Simulation summary

Crystal & Space group & Case & measured & Theory & Remark & Result \\
\hline
Li$_4$PbSiP$_4$ & Amm2 & - & - & SevenNet-l3i5 (machine-learned potential) & doubtful: it relaxed to a cell whose proportions differ from the given one's by over 8% & lowest zone-center optical phonon frequency (negative if imaginary) -69.33 cm-1 \\
MgSnPbBr$_6$ & P312 & pressurized to 8 GPa & - & PBEsol & - & lattice constant a 6.652 Å; lattice constant c 6.172 Å; crystal density 5.825 g/cm3; average nearest-neighbor distance 2.611 Å; minimum first-shell distance around Pb 2.875 Å; maximum first-shell bond length around lead 2.875 Å \\
ferroelectric LiNbO$_3$ & R3c & under biaxial strain of -3% in the (11$\bar{2}$0) plane & - & PBEsol & - & electron effective mass m* 1.04 m₀ \\
Sc$_3$InN$_4$ & C2/m & - & - & GLLB-SC & - & calculated E$_g$ (direct) 2.862 eV \\
4H-SiC & - & [1$\bar{1}$00] axis strained by +2.4%, remaining dimensions unchanged & unstrained SiC (4H, P63mc): electron mass 0.36 m_e (conductivity) & LDA & doubtful: the result may have an error that comes from the set-up or the analysis & electron effective mass m* 0.34 m₀ \\
TiNi & P-6m2 & at 7.5 GPa & TiNi (phase not stated) at ambient pressure: density 6450 kg/m³ & PBEsol & - & lattice constant a 2.679 Å; lattice constant c 4.022 Å; crystal density 7.079 g/cm3; average nearest-neighbor distance 2.537 Å; minimum nearest-neighbour distance for Ni 2.537 Å \\
Co$_8$Si$_3$Ge & Pm & - & - & RPBE & - & calculated bandgap energy 0.0 eV \\
WMoO6 & P4cc & - & - & revPBE & - & calculated E$_g$ (direct) 0.754 eV \\
fluorite-type AuGa$_2$ & - & - & - & PBEsol & - & electronic DOS in a window of about ±0.2 eV centered on the Fermi energy 0.304 states/eV per atom; avg. Fermi velocity v$_F$ 11.29 10⁵ m/s; arithmetic mean of the Voigt and Reuss shear moduli 18.92 GPa; Young's modulus (Voigt–Reuss–Hill average) 52.94 GPa; elastic tensor component C$_{11}$ 102.5 GPa; elastic tensor component C$_{12}$ 79.54 GPa \\
TeMoO$_6$ & P4/mmm & lattice fixed to that of WMoO$_6$ & - & LAK & doubtful & electronic DOS in a window of about ±0.2 eV centered on the Fermi energy 0.032 states/eV per atom \\
cubic perovskite KCaF$_3$ & - & - & KCaF3 (Pnma): band gap 10.86 eV & GW (G0W0@PBE) & - & calculated E$_g$ (direct) 10.04 eV \\
K2ZrWO6 & P4/mmm & +3% shear strain between [110] and [001] & - & r2SCAN & - & electronic DOS in a window of about ±0.2 eV centered on the Fermi energy 0.088 states/eV per atom; energy difference ΔE with respect to the unstrained lattice 3.031 meV/atom; shear stress τ 2.423 GPa \\
K$_5$AuO$_2$I$_2$ & Pbam & pressurized to 2 GPa & - & WC & - & calculated bandgap energy 2.3 eV \\
wurtzite ZnSe & P63mc & +0.8% uniaxial strain along [0001] & - & PBE & - & average strain perpendicular to the loading direction -0.177 % \\
Os2BSb & P21 & - & - & PBE & - & Os-site bond distance averaged over the first neighbor shell 2.193 Å \\
Cs$_4$NaLiSb$_2$Cl$_{12}$ & I4/mmm & -2% [001] uniaxial strain & - & PBEsol & - & average strain perpendicular to the loading direction 0.502 % \\
KBiTi$_2$O$_6$ & I$\bar{4}$2m & - & - & PBEsol & without LO-TO splitting & highest-frequency Γ mode without LO–TO splitting 782 cm-1 \\
delta-WN & P$\bar{6}$m2 & - & - & PBE & without LO-TO splitting & highest-frequency Γ mode without LO–TO splitting 455 cm-1 \\
Ru$_2$CoNi & P3m1 & - & - & PET-OMat-S (machine-learned potential) & - & formation energy per atom 0.1 eV/atom \\
In$_4$P$_3$Sb & Amm2 & -1.2% [010] uniaxial strain & - & LDA & - & calculated bandgap energy 0.0 eV \\
monoclinic NaNiO$_2$ & - & - & a = 5.319, b = 2.845, c = 5.583 Å (Rietveld refinement of powder X-ray and neutron diffraction, on the paper's own axes), density 4.72 g/cm³ (monoclinic low-temperature form) & r2SCAN & - & lattice constant a 5.325 Å; b lattice parameter 2.828 Å; lattice constant c 5.537 Å; crystal density 4.843 g/cm3; average nearest-neighbor distance 2.001 Å; interaxial angle β in the conventional cell 110.8 deg \\
IrCoNiSi6 & Imm2 & - & - & PBE & - & electronic DOS in a window of about ±0.2 eV centered on the Fermi energy 0.274 states/eV per atom \\
Ni & Im-3m & - & Ni (Fm-3m): volume 10.94 Å³/atom (293 K, diffraction) & MEAM (force field) & - & average volume per atom 11 A^3/atom \\
Sr$_2$SO$_5$ & C2/m & - & - & SCAN & - & average volume per atom 15 A^3/atom \\
TiVO4 & I-4m2 & +1.2% biaxial strain in the (001) plane & - & LDA & - & electronic DOS in a window of about ±0.2 eV centered on the Fermi energy 0.514 states/eV per atom; spin polarization around the Fermi energy 80.84 %; largest single-site spin moment (m$_{max}$) 0.592 Bohr magnetons; energy difference ΔE with respect to the unstrained lattice 3.089 meV/atom; avg. in-plane stress (+ = tension) 4.071 GPa \\
inverse Heusler Mn2CoGe & F-43m & - & a = 5.8 Å (polycrystal, powder XRD) & PBE & doubtful & crystal density 8.508 g/cm3; average nearest-neighbor distance 2.483 Å; lattice constant a 5.734 Å; average of the 8 shortest interatomic distances from the Ge site 2.483 Å \\
ScNbGa$_2$Sb$_2$ & Amm2 & under biaxial strain of +1.6% in the (001) plane & - & PBEsol & - & maximum first-shell bond length around niobium 2.937 Å; out-of-plane strain ε$_⊥$ for the (001) orientation -1.244 % \\
Ge$_3$Si & P3m1 & - & - & PBE & - & average volume per atom 23 A^3/atom \\
SnCdO$_2$ & P4mm & lattice fixed to that of SnZnO$_2$ & - & r²SCAN+rVV10 & - & calculated bandgap energy 0.6 eV \\
Pb3SSeTe & Imm2 & - & - & PBE & - & formation energy per atom -0.3 eV/atom \\
Zn$_4$SnS$_6$ & Cc & - & - & MACE-MPA-0 (machine-learned potential) & - & compression modulus 40 GPa \\
hcp Mg & P63/mmc & - & - & PBE & doubtful & avg. Fermi velocity v$_F$ 9.240 10⁵ m/s \\